[optB86b-vdW] 1T-TiTe2 in P-3m1: volume = 26.5 Å³ per atom [lab value: volume = 26.76 Å³/atom (diffraction)]
[r2SCAN+rVV10] half-Heusler ZrRuTe: volume = 20.6 Å³ per atom
[r2SCAN+rVV10] Bi2Sb in I4/mmm: volume = 33.7 Å³ per atom
[optB86b-vdW] 4Ha-TaSe2: volume = 21.9 Å³ per atom [lab value: TaSe2 (P63/mmc): volume = 21.67 Å³/atom (diffraction)]